GGA-PBEsol run on Cs4Cr2S5 (space group No. 8) (remark: doubtful) finished: electron effective mass = 2.12 mₑ
LDA run on Sc2InN3 (space group P-3m1), -2% uniaxial strain along [0001] finished: electron effective mass = 0.53 mₑ
GGA-PBEsol run on Sr2ZrSnO6 (space group No. 83), +2% biaxial strain in the (001) plane, other dimensions held finished: electron effective mass = 0.43 mₑ
GGA-PBE run on Ba2ScTaO6 (space group No. 123), -3.6% biaxial strain in the (001) plane (remark: doubtful) finished: electron effective mass = 0.42 mₑ
r²SCAN run on HfSn3Se6S2, sheet finished: electron effective mass = 0.31 mₑ
revPBE+D3(BJ) run on Ca4NSbBr2 (space group No. 119), at 3 GPa finished: electron effective mass = 0.39 mₑ
SCAN run on B2 cesium iodide, at 4 GPa finished: electron effective mass = 0.44 mₑ [experiment: CsI (CsCl type, Pm-3m) at ambient pressure: electron mass = 0.96 m_e (polaron mass)]
GGA-PBEsol run on KSrCO3F (space group No. 187), -2% biaxial strain in the (0001) plane finished: electron effective mass = 0.58 mₑ
GGA-PBEsol run on Sr2HgB2O6 (space group R-3m), on the lattice of Ba2HgB2O6 finished: electron effective mass = 0.37 mₑ
GGA-PBEsol run on antiferrodistortive strontium titanate, +4.5% shear strain between [110] and [001] finished: electron effective mass = 0.60 mₑ [experiment: unstrained SrTiO3 (I4/mcm): electron mass = 1.5 m_e (single crystal, quantum oscillations)]
LDA run on GaAl2N3 (space group C222), +3% biaxial strain in the (100) plane (remark: doubtful) finished: electron effective mass = 0.27 mₑ
optB88-vdW run on Li5AgO2S (space group No. 123), +1.5% uniaxial strain along [100] finished: electron effective mass = 0.96 mₑ
PBEsol+U run on Pb2TiSnO6 (space group P4mm) finished: electron effective mass = 0.41 mₑ
GGA-PBEsol run on Li2NbBiO6 (space group No. 148), +2.25% biaxial strain in the (0001) plane, other dimensions held finished: electron effective mass = 0.76 mₑ
PBEsol+D3(BJ) run on GaAl5P3As3 (space group No. 156), -1% biaxial strain in the (0001) plane finished: electron effective mass = 0.32 mₑ
GLLB-SC run on rhombohedral BiAlO3 (space group R3c), -2.4% uniaxial strain along [0001] finished: electron effective mass = 0.44 mₑ
PBE+D3(BJ) run on WSeTe (space group No. 187) (remark: doubtful) finished: electron effective mass = 0.46 mₑ
GGA-PBEsol run on buetschliite (K2CaC2O6), +3% uniaxial strain along [1-100] finished: electron effective mass = 1.11 mₑ
GGA-PBEsol run on BaSrHf2O6 (space group No. 123), +2.4% uniaxial strain along [001], other dimensions held finished: electron effective mass = 0.47 mₑ
PBE+D3 run on alpha-Ga4GeO8 (space group C2/m), -1% biaxial strain in the (010) plane finished: electron effective mass = 0.26 mₑ
r²SCAN run on tin monosulfide, sheet (remark: doubtful: it relaxed to a cell whose proportions differ from the given one's by over 8%) finished: electron effective mass = 0.26 mₑ
GGA-PBEsol run on Mg2ZrO4 (space group Imma), +2% uniaxial strain along [010] finished: electron effective mass = 1.26 mₑ
LDA run on ScAl5N6 (space group R3), +3% biaxial strain in the (11-20) plane (remark: doubtful) finished: electron effective mass = 0.93 mₑ
r²SCAN run on SnGe2SiO8 (space group No. 12), +0.5% biaxial strain in the (001) plane finished: electron effective mass = 0.28 mₑ